Computed values

| Crystal | Space group | System | expt. | Theory | Remark | Result |
|---|---|---|---|---|---|---|
| monoclinic Al2In5As6Sb | No. 8 | neutral indium antisite on the aluminum site (In_Al) (next to 4 As), 28-atom simulation cell | - | DFT (r2SCAN) | - | calculated largest gap near EF 0.241 eV; calculated HOMO-LUMO energy gap ΔEHL 0.241 eV |
| pyrochlore indium digermanate | - | sulfur on the oxygen site (S_O) (2-fold site), 1 out of 28 | undoped In2Ge2O7 (C2/m): band gap = 4.43 eV | hybrid DFT (HSE06) | - | calculated largest gap near EF 2.197 eV; calculated HOMO-LUMO energy gap ΔEHL 2.197 eV |
| KAuI4 | P21/c | - | - | r2SCAN+rVV10 | - | calculated largest gap near EF 1.951 eV; calculated HOMO-LUMO energy gap ΔEHL 0.469 eV |
| trigonal TiBaP2S8 | No. 147 | - | - | hybrid DFT (HSE06) | - | calculated largest gap near EF 1.585 eV; calculated HOMO-LUMO energy gap ΔEHL 1.585 eV |
| monoclinic ordered Cd0.5Zn0.5S0.875Te0.125 | No. 6 | neutral tellurium antisite on the cadmium site (Te_Cd) (site 4 of 4), 32-atom simulation cell | - | hybrid DFT (HSE06) | - | calculated largest gap near EF 1.482 eV; calculated HOMO-LUMO energy gap ΔEHL 1.482 eV |
| MgPb4Se5 | C2/m | neutral Mg-on-Pb antisite (site 1 of 2), 30-atom cell | - | DFT (LDA) | - | calculated largest gap near EF 0.681 eV; calculated HOMO-LUMO energy gap ΔEHL 0.681 eV |
| beta-BiCsS2 | No. 14 | neutral cesium vacancy (V_Cs), 32-atom simulation cell | undoped BiCsS2 (β, CsSbS2 type, P21/c): band gap = 1.43 eV | hybrid DFT (HSE06) | - | calculated largest gap near EF 1.584 eV; calculated HOMO-LUMO energy gap ΔEHL 0.369 eV; net spin magnetisation per cell 0.999 μ_B; maximum spin magnetic moment on a single atom 0.124 μ_B |
| Cs2ZrSe3 | Cmcm | - | - | hybrid DFT (HSE06) | - | calculated largest gap near EF 2.226 eV; calculated HOMO-LUMO energy gap ΔEHL 2.226 eV |
| monoclinic SnZrSr2O6 | No. 14 | - | - | DD-PBE0 | - | calculated largest gap near EF 6.683 eV; calculated HOMO-LUMO energy gap ΔEHL 6.683 eV |
| orthorhombic La2STe2 | No. 36 | antimony on the tellurium site (Sb_Te) (10-fold site), 1 out of 12 | - | DFT (LDA) | doubtful | calculated largest gap near EF 0.577 eV |
| tetragonal PbTiO3 | P4mm | Sb substituting for Ti, 1 in 8 | - | hybrid DFT (HSE06) | doubtful: it relaxed to a cell whose proportions differ from the given one's by over 8% | calculated largest gap near EF 1.684 eV; calculated HOMO-LUMO energy gap ΔEHL 1.684 eV; net spin magnetisation per cell 1 μ_B; maximum spin magnetic moment on a single atom 0.684 μ_B |
| rhombohedral ZnPdF6 | No. 148 | - | - | DD-RSH-CAM | - | calculated largest gap near EF 6.590 eV; calculated HOMO-LUMO energy gap ΔEHL 6.590 eV |
| geikielite (magnesium titanium trioxide) | No. 148 | copper on the titanium site (Cu_Ti), dopant: Cu, 12.5% | undoped MgTiO3 (R-3): band gap = 3.7 eV (298 K) | hybrid DFT (HSE06) | doubtful: the cells may be in different spin or electronic states, so their differences needn't come from the stated change | calculated largest gap near EF 2.734 eV; calculated HOMO-LUMO energy gap ΔEHL 0.967 eV; maximum spin magnetic moment on a single atom 0.502 μ_B |
| alpha-copper indium selenide | - | - | band gap = 1.0 eV (chalcopyrite, 298 K) | TASK | - | calculated largest gap near EF 0.459 eV; calculated HOMO-LUMO energy gap ΔEHL 0.459 eV |
| monoclinic ordered Mg0.375Cd0.625Te | No. 6 | arsenic on the tellurium site (As_Te) (site 4 of 8), 1 out of 16 | - | hybrid DFT (HSE06) | - | calculated largest gap near EF 1.880 eV; calculated HOMO-LUMO energy gap ΔEHL 0.000 eV |
| orthorhombic HgBa2S3 | No. 62 | phosphorus on the sulfur site (P_S) (site 3 of 3), dopant: P, 8.33% | - | DD-r2SCANH | doubtful | calculated largest gap near EF 0.976 eV |
| tetragonal LaVO4 (lanthanum orthovanadate) | No. 88 | chlorine on the oxygen site (Cl_O), dopant: Cl, 3.12% | undoped LaVO4 (monoclinic monazite, P21/c): band gap = 3.4 eV (powder, 300 K, diffuse reflectance) | DFT-PBEsol | doubtful | calculated largest gap near EF 2.390 eV |
| Ba2Cu3VS6 | C2/c | - | - | hybrid DFT (HSE06) | - | calculated largest gap near EF 1.552 eV; calculated HOMO-LUMO energy gap ΔEHL 1.552 eV |
| YCuSnS3 | Ama2 | - | - | hybrid DFT (HSE06) | - | calculated largest gap near EF 2.120 eV; calculated HOMO-LUMO energy gap ΔEHL 2.120 eV |
| orthorhombic Ba3SiO | No. 74 | - | Ba3SiO (orthorhombic inverse perovskite, Pnma): band gap = 0.62 eV (ceramic, 300 K, diffuse reflectance) | hybrid DFT (HSE06) | - | calculated largest gap near EF 0.379 eV; calculated HOMO-LUMO energy gap ΔEHL 0.379 eV |
| ZnV2O6 | Amm2 | - | ZnV2O6 (C2/m): band gap = 2.09 eV (powder, diffuse reflectance) | PBEsol+U | - | calculated largest gap near EF 1.954 eV; calculated HOMO-LUMO energy gap ΔEHL 1.954 eV |
| tetragonal Cu4La4O4SSe3 | No. 99 | - | - | hybrid DFT (HSE06) | - | calculated largest gap near EF 2.730 eV; calculated HOMO-LUMO energy gap ΔEHL 2.730 eV |
| cubic ordered Cs0.75Rb0.25Br | No. 229 | iodine on the bromine site (I_Br), 1 out of 16 | - | hybrid DFT (HSE06) | - | calculated largest gap near EF 5.098 eV; calculated HOMO-LUMO energy gap ΔEHL 5.098 eV |
| rhombohedral GaZn3ScO6 | No. 160 | - | - | hybrid DFT (HSE06) | - | calculated largest gap near EF 3.391 eV; calculated HOMO-LUMO energy gap ΔEHL 3.391 eV |
| rhombohedral RaB2SnO6 | No. 148 | sulfur on the oxygen site (S_O), 1 out of 18 | - | r2SCAN+D3(BJ) | - | calculated largest gap near EF 3.716 eV; calculated HOMO-LUMO energy gap ΔEHL 3.716 eV |
| rhombohedral ordered Cd0.8Zn0.2S0.2Se0.8 | No. 160 | - | - | hybrid DFT (HSE06) | - | calculated largest gap near EF 1.601 eV; calculated HOMO-LUMO energy gap ΔEHL 1.601 eV |
| tetragonal Cu2SrSiS4 | No. 121 | - | Cu2SrSiS4 (trigonal): band gap = 3.04 eV | DSH | - | calculated largest gap near EF 3.123 eV; calculated HOMO-LUMO energy gap ΔEHL 3.123 eV |
| trigonal AlGa3NP3 | No. 156 | indium on the gallium site (In_Ga) (next to 1 N), 1 out of 12 | - | r2SCAN0 | - | calculated largest gap near EF 0.974 eV; calculated HOMO-LUMO energy gap ΔEHL 0.974 eV |
| beta-InSe | P63/mmc | Cd substituting for In, 1 in 16 | undoped InSe (P63/mmc): band gap = 1.34 eV (12 K, photoluminescence) | r2SCAN+rVV10 | doubtful: the moment doesn't fit the electron count, so bands are partly filled on this k-mesh | calculated largest gap near EF 0.584 eV; calculated HOMO-LUMO energy gap ΔEHL 0.000 eV |
| reidite (ZrSiO4) | I41/a | - | ZrSiO4 (phase not stated): band gap = 6.5 eV (approximate) | evGW@r2SCAN | - | calculated largest gap near EF 6.963 eV; calculated HOMO-LUMO energy gap ΔEHL 6.963 eV |
| Hg2Zn5Te7 | R3m | neutral Te interstitial, 42-atom cell | - | hybrid DFT (HSE06) | - | calculated largest gap near EF 0.560 eV; calculated HOMO-LUMO energy gap ΔEHL 0.560 eV |
| CsKSiH6 | F-43m | neutral K interstitial, 72-atom cell | - | DFT-PBEsol | doubtful: the moment doesn't fit the electron count, so bands are partly filled on this k-mesh | calculated largest gap near EF 1.894 eV; calculated HOMO-LUMO energy gap ΔEHL 0.000 eV |